{"compound": "half-Heusler TiNiSn", "method": "r²SCAN+rVV10", "volume [Å³/atom]": 17, "observed": "volume 17.44 Å³/atom (diffraction)"}
{"compound": "rhombohedral Bi2Te3", "method": "HSE06+D3", "volume [Å³/atom]": 32, "observed": "volume 33.95 Å³/atom (diffraction)"}
{"compound": "CeB6", "space_group": "Pm-3m, cubic", "method": "AM05", "volume [Å³/atom]": 10, "observed": "volume 10.11 Å³/atom (100 K, diffraction)"}
{"compound": "wurtzite MgTe", "method": "HSE06", "volume [Å³/atom]": 34, "observed": "volume 32.42 Å³/atom (diffraction)"}
{"compound": "Ce3Pd3Bi4", "space_group": "I-43d, cubic", "method": "PBEsol", "volume [Å³/atom]": 24}
{"compound": "body-centered cubic Rb", "method": "r²SCAN0", "volume [Å³/atom]": 96, "observed": "volume 88.56 Å³/atom (90 K, diffraction)"}
{"compound": "CeIr2", "space_group": "Fd-3m", "method": "OFR2", "volume [Å³/atom]": 18}
{"compound": "SrMn2As2", "space_group": "P-3m1, trigonal", "method": "B3LYP", "volume [Å³/atom]": 25}